With hybrid DFT (HSE06), we obtain for the (10-10) surface of Mg3TiRh4 in R-3m (3.8 Å film) a theoretical band gap of 0.00 eV.

Calculations on the (11-20) surface of SrCu3 in P63/mmc (10.4 Å film) with hybrid DFT (HSE06) yield a theoretical band gap of 0.00 eV.

With r2SCAN+SOC, we obtain for tetragonal Pd<sub>9</sub>CuSn<sub>2</sub> in P4/mmm a N(E) within ~0.4 eV of E<sub>F</sub> of 0.736 states/eV per atom.

With DFT (r2SCAN), we obtain for monoclinic InGa<sub>2</sub>AlN<sub>2</sub>P<sub>2</sub> in Pm a mean Ga NN distance of 1.993 Å and a mean In NN distance of 2.236 Å.

Calculations on orthorhombic YSc<sub>2</sub>Ti<sub>3</sub>Pt<sub>3</sub> in Amm2 with r2SCAN+D3(BJ) yield a N(E) within ~0.4 eV of E<sub>F</sub> of 0.834 states/eV per atom and an excess enthalpy over a mechanical mixture of P-62m ScTiPt and P-62m YTiPt of 5.006 meV per atom.

Experimentally, RbAg2FeV2O8 (P-3) has an ordered moment of 3.3 μB (for Fe, 1.5 K, neutron powder diffraction). Calculations on trigonal RbAg<sub>2</sub>FeV<sub>2</sub>O<sub>8</sub> in P-3 with vdW-DF-C09 (remark: not the ground state) yield a maximum site-projected spin moment of 3.890 μB.

Calculations on tungsten on the hafnium site in tetragonal HfCoGe<sub>2</sub> in P4/nmm (substituted fraction x = 1/8) with BLYP yield a substitutional energy of 2.40 eV.

With DFT (LDA), we obtain for a free-standing 2D crystal of monoclinic Ga<sub>3</sub>SeS<sub>2</sub> in Cm (2 layers thick) (remark: doubtful) an electron affinity χ of 4.12 eV.

With HSE03, we obtain for sulfur on the oxygen site in tetragonal Y<sub>2</sub>BiO<sub>2</sub> in I4/mmm (substituted fraction x = 1/10) a N(E) within ~0.4 eV of E<sub>F</sub> of 0.121 states/eV per atom.

With DFT (PBEsol), we obtain for trigonal ScInN<sub>2</sub>(11-20) in P3m1 (3.6 Å slab) a theoretical band gap of 1.30 eV.

With hybrid DFT (HSE06), we obtain for a slab cut parallel to the (100) plane of In<sub>8</sub>Se (around 11 angstroms thick, outermost indium swapped out for iron) a net magnetic moment μ of 0.73 Bohr magnetons per atom.

With DFT (PBEsol), we obtain for rhombohedral SiGe<sub>7</sub>N<sub>16</sub> in R-3 a mean atomic volume of 8.4 Å3/atom.

With hybrid DFT (HSE06), we obtain for a neutral nickel vacancy in tetragonal Y<sub>2</sub>PtNiC in P4/mmm (30-atom supercell, elemental reference states) (remark: doubtful: it includes the strain energy of another functional's geometry) a defect formation enthalpy ΔH<sub>f</sub> of 3.23 eV.

Calculations on the (100) surface of GaAl4As2Sb3 in I-4m2 (4.2 Å film) with HISS yield an electron affinity χ of 3.66 eV.

Calculations on rhombohedral K<sub>2</sub>PbMoWO<sub>8</sub> in R3m with GAM yield a mean atomic volume of 17.8 Å3/atom.

With PET-OMat-S (machine-learned potential), we obtain for a neutral He interstitial in Sc4ZrO in P-1 (36-atom cell, from the pure elements) a defect formation enthalpy ΔH<sub>f</sub> of 0.64 eV.